crystal	symmetry	system	experiment	method	remark	result
Mo10B4AsP	I422	-2% uniaxial strain along [100]	-	DFT (PBEsol)	-	electronic DOS in a window of about ±0.4 eV centered on the Fermi energy 0.648 states/eV per atom; energy relative to the unstrained structure 5.275 meV/atom; uniaxial tensile stress (negative in compression) -6.810 GPa
Cs₅AuO₂Te	P4/mmm	-	-	r2SCAN meta-GGA	-	onset of the high-absorption region (α ≥ 10/μm) 2.719 eV; reflectance R at λ = 589 nm 12.84 %; index of refraction at 589 nm 2.116; extinction coefficient k at 589 nm 0.022; index of refraction at 193 nm 1.451; extinction coefficient k at 193 nm 0.924
Ba₂TiTaO₆	Fm-3m	at 4.5 GPa	-	HSE06 hybrid DFT	-	electronic DOS in a window of about ±0.2 eV centered on the Fermi energy 0.162 states/eV per atom
BaTl₂Se₂O₈	R-3m	-	-	r2SCAN+rVV10	-	theoretical smallest direct gap 4.466 eV
Fe4CuAl5	P4/mmm	-	-	rMS-RPBEl	-	electronic DOS in a window of about ±0.2 eV centered on the Fermi energy 0.786 states/eV per atom; spin polarization around the Fermi energy -54.60 %; largest atomic spin magnetic moment 0.730 Bohr magnetons
Ti₂Rh₂Co₂ZnAl	P-4m2	-	-	HSE06 hybrid DFT	-	electronic DOS in a window of about ±0.4 eV centered on the Fermi energy 0.433 states/eV per atom
Xe	Fm-3m	-	Xe (solid, Fm-3m): band gap = 9.33 eV	HISS	-	theoretical band gap 7.86 eV
Mg₆Si₂NF	Fm-3m	+1.6% (111) biaxial strain	-	DFT (PBEsol)	-	volume 15.9 Å³/atom
Sr₂NiAu	P6₃/mmc	-	-	r2SCAN+rVV10	-	ΔE_f -0.31 eV per atom
CuAg₃Hg₂Si₂S₈	P1	-	-	AM05	-	theoretical smallest direct gap 0.780 eV
SiO₂	P6₃22	-2% [1-100] uniaxial strain	-	r2SCAN meta-GGA	doubtful	harmonic mean of the directional hole effective masses 1.692 mₑ
KRb2Ag3O6	P2/m	-	-	HSE06 hybrid DFT	-	volume 17.2 Å³/atom
MnTe	P63/mmc	-	MnTe (F-43m): bulk modulus = 37 GPa (film, from Brillouin-scattering elastic constants)	DFT-LDA	not the ground state	incompressibility 52 GPa
WZnAl2	I-4m2	-	-	r2SCAN meta-GGA	-	density 8.688 g/cm^3; nearest-neighbor distance averaged over all atoms 2.618 angstrom; cell parameter a 3.702 angstrom; c lattice constant 8.455 angstrom; closest interatomic contact involving tungsten 2.618 angstrom
CoNi₂Cu₂Al₅	P4mm	-	-	DFT (PBEsol)	-	electronic DOS in a window of about ±0.2 eV centered on the Fermi energy 0.340 states/eV per atom; spin polarization around the Fermi energy 3.65 %; largest atomic spin magnetic moment 0.455 Bohr magnetons
PuSb	P4/mmm	-	-	DFT (PBEsol)	without LO-TO splitting	ω_max(Γ) 138 1/cm
Cr3Sn	Pm-3n	-	-	SevenNet-0 (machine-learned potential)	-	shear modulus (VRH average) 42.66 GPa; aggregate Young's modulus Y (VRH) 120.3 GPa; elastic tensor component C11 297.1 GPa; elastic tensor component C12 186.7 GPa; elastic tensor component C44 35.88 GPa; Poisson's ratio (Voigt–Reuss–Hill average) 0.410
Ba₂NiP₂	I4/mmm	at 1 GPa	-	r2SCAN meta-GGA	-	cell parameter a 4.594 angstrom; c lattice constant 14.71 angstrom; density 4.229 g/cm^3; nearest-neighbor distance averaged over all atoms 2.543 angstrom; shortest bond length from P to its first coordination sphere 2.100 angstrom; first-shell P bond distance (max.) 2.100 angstrom
AsO	Cmc2₁	at 4.5 GPa	-	r2SCAN+D3(BJ)	-	theoretical band gap 0.00 eV
Bi₂SiN₂O₂	P-3m1	-	-	DFT (PBEsol)	-	volume 16.7 Å³/atom
LiCoC₄O₄	P-43m	at 6 GPa	-	PET-OMat-S (machine-learned potential)	-	volume 15.5 Å³/atom
C6H12N2PdS4	P-1	at 4.5 GPa	-	PET-OMat-S+D3(BJ) (machine-learned potential)	-	volume 9.1 Å³/atom
Lu₂CCl₂	R-3m	-	-	PBEsol+D3(BJ)	-	harmonic mean of the directional hole effective masses 0.887 mₑ
ZrRhGa	Pnma	-	-	r2SCAN meta-GGA	-	density 8.599 g/cm^3; nearest-neighbor distance averaged over all atoms 2.614 angstrom; cell parameter a 6.605 angstrom; lattice parameter b 4.238 angstrom; c lattice constant 7.281 angstrom; closest interatomic contact involving rhodium 2.489 angstrom